Rh5B4 in No. 194; PBEsol; average volume per atom: 10.6 Å³/atom [expt.: volume 10.72 Å³/atom (diffraction)]
cubic perovskite PbMoO3 in Pm-3m, at 4 GPa; PBEsol; minimum optical phonon frequency ω_min at the Γ point (imaginary modes negative): 57.65 cm⁻¹
Sn2GeSi5 in No. 156; TPSS; average DOS within approximately ±0.2 eV of the Fermi level: 0.197 states/eV per atom
YAl3Ga2N6 in No. 156; SCAN; calculated E_g: 0.99 eV
InAlO3 in No. 160; r²SCAN (remark: doubtful); average DOS within approximately ±0.2 eV of the Fermi level: 0.075 states/eV per atom
TlPbI3 in Cmcm; r²SCAN; minimum optical phonon frequency ω_min at the Γ point (imaginary modes negative): 12.11 cm⁻¹; average ε_∞: 5.878; directionally averaged long-wavelength refractive index: 2.425
WIrO6 in No. 123, -0.5% isotropic strain within the (100) plane; PET-MAD-S 1.6 (machine-learned potential); average volume per atom: 13.4 Å³/atom
MnFePtNi9 in No. 99, applied [001]–[110] shear of +3%; PBEsol; average DOS within approximately ±0.4 eV of the Fermi level: 1.141 states/eV per atom; spin polarization P close to the Fermi level: -34.21 %; largest single-site spin moment (m_max): 3.202 μB; total energy per atom referenced to zero strain: 4.452 meV atom⁻¹; shear stress τ: 4.278 GPa
BaSrTiSnO6 in F-43m, on the lattice of BaSrZrSnO6; PBEsol; m_e*: 0.46 mₑ
RhO2, 2D slab, under an in-plane biaxial strain of -2%; PBEsol; minimum optical phonon frequency ω_min at the Γ point (imaginary modes negative): 477.7 cm⁻¹
Li2Ga2SiGe3O12 in No. 1; MACE-MPA-0 (machine-learned potential); average volume per atom: 11.3 Å³/atom
h-BN, under uniaxial strain of +2.4% in the [11-20] direction, other dimensions fixed; B3LYP; calculated minimum direct energy gap: 5.092 eV [expt.: BN (hexagonal (h-BN), P63/mmc): smallest direct gap 6.45 eV (film, doped, 300 K, photocurrent excitation spectroscopy)]